Simulation summary

La3Sn (space group Pm-3m), (111) surface; r²SCAN+rVV10; work function Φ: 3.20 eV
Ti2IrGa3 (space group P6_3/mmc), (11-20) surface; r2SCAN; surface energy per unit area: 1.47 J/m^2
ZrFe2P12 (space group C2/c); r²SCAN+rVV10; net magnetic moment μ: 0.00 μB per atom
SrGeO3 (space group P-1); r2SCAN; ρ: 4.57 g/cc; E_compound − E_competing phases: -36 meV atom⁻¹; E_coh: 5.36 eV atom⁻¹ [lab value: SrGeO3 (triclinic, P-1): density 4.47 g/cm³ (direct density measurement)]
Ba2Mg3F10 (space group C2/m); r²SCAN+U, scaled to measurement; Mn²⁺ emission energy (r2SCAN+U): 1.94 eV
Nb3W5 (space group Im-3m), (111) surface, slab: large; RPBE; ΔE_N (RPBE): -1.57 eV; ΔE_O (RPBE): -1.60 eV; RPBE adsorption energy difference E_ads(N) − E_ads(O): 0.03 eV
BeGeN2 (space group C222), (301) surface; r2SCAN; surface energy per unit area: 2.54 J/m^2
MgCd2Se2S (space group Cmc2_1), interstitial iron atom (Fe_i); r²SCAN+rVV10 (remark: may include the filling of a band); E_bind (single Fe interstitial): -3.07 eV
Sc4Te4Se (space group C2/m); HSE06; calculated band gap: 0.00 eV
ZrTiAs (space group I4/mmm); r2SCAN; net magnetic moment μ: 0.00 μB per atom
Zr3C2H (space group P-3m1); r2SCAN; volume: 13.0 Å3/atom
SrAu2Ge2 (space group I4/mmm); r²SCAN+rVV10; elastic shear modulus: 32 GPa; Young modulus: 85 GPa
Hg2CdTeSe2 (space group Cmc2_1), interstitial sulfur atom (S_i); the study of a defect in HSE06 (with r²SCAN+rVV10's lattice and size correction); depth of the defect donor level from the conduction band edge (HSE06 hybrid functional): 0.22 eV; depth of the deepest CTL from the closest band edge (HSE06 hybrid functional): 0.22 eV
CuZnGaSe3 (space group C222_1); r²SCAN+rVV10; ρ: 5.53 g/cc; E_compound − E_competing phases: 4 meV atom⁻¹; E_coh: 3.47 eV atom⁻¹
NaCl-type BaPo; HSE06; calculated minimum direct energy gap: 2.59 eV; calculated band-gap energy (incl. SOC): 1.31 eV
KMgBi (space group P4/nmm); DD-r²SCANH with spin-orbit coupling; calculated band gap: 0.82 eV [lab value: band gap 0.02 eV (single crystal, 5.2 K, scanning tunnelling spectroscopy)]
wurtzite MgTe; HSE06; calculated minimum direct energy gap: 3.38 eV [lab value: band gap 3.49 eV (β, wurtzite, direct)]
TmCuW2O8 (space group P2/c); HSE06 (remark: 4f moments left out); net magnetic moment μ: 0.00 μB per atom
Nd5Bi3 (space group P6_3/mcm); r²SCAN+rVV10; B_0: 61 GPa
Ba3CuZn3 (space group C2/m); r²SCAN+rVV10; calculated band gap: 0.00 eV
Cs16ClF15 (space group Fm-3m), (110) surface; r2SCAN; ionisation energy: 5.46 eV
Nd4Mg7Ge6 (space group C2/m); r2SCAN; volume: 22.8 Å3/atom
WC-type ZrTe; r2SCAN; formation energy from the elements: -1.04 eV atom⁻¹
TlSn4S8 (space group C2/m); r²SCAN+rVV10; ρ: 4.28 g/cc; E_compound − E_competing phases: 41 meV atom⁻¹; E_coh: 3.62 eV atom⁻¹; Fermi-level density of states: 0.23 per eV per atom
Mg2SeS (space group P-4m2); HSE06; calculated minimum direct energy gap: 3.83 eV
layered LiMoO2 (space group R-3m), metal: Li; r2SCAN; reduction limit V_red (vs. Li): 1.66 V; specific capacity for the first step of reduction by lithium: 50 mAh/g; oxidation potential vs. Li metal: 2.09 V; Q_ox (first step, Li extraction): 199 mAh/g
ScGa2 (space group Cmmm), (010) surface; RPBE (remark: on (010), O next to Sc, H to Ga and Sc); activation barrier E_a for dissociating gaseous H2O on the surface, calculated with the RPBE functional: 0.19 eV; dissociation barrier of adsorbed H2O (RPBE): 0.74 eV; E_TS for H2O dissociation in RPBE: 0.185 eV; final-state energy E_FS for H2O dissociation (adjacent fragments, RPBE): -0.83 eV
Nb3Cr3C (space group Fd-3m), compare: mixture; PBEsol against the same mixture relaxed again; PBEsol energy relative to the mixture of competing phases: 19 meV atom⁻¹
MgTa2Ru3 (space group P-3m1); r2SCAN; ρ: 12.50 g/cc; E_compound − E_competing phases: -60 meV atom⁻¹; E_coh: 6.60 eV atom⁻¹; Fermi-level density of states: 0.12 per eV per atom
1T-TiSe2 (space group P-3m1); optB88-vdW; energy barrier for interlayer sliding: 3.36 meV Å⁻²; barrier height for layer gliding (at the higher-barrier gap where there are two): 3.36 meV Å⁻²
Pb5Ti5O14 (space group P1); r²SCAN+U; B_0: 59 GPa
ordered Mg0.25Cd0.25Zn0.5O (space group I-42m); r²SCAN+rVV10; B_0: 134 GPa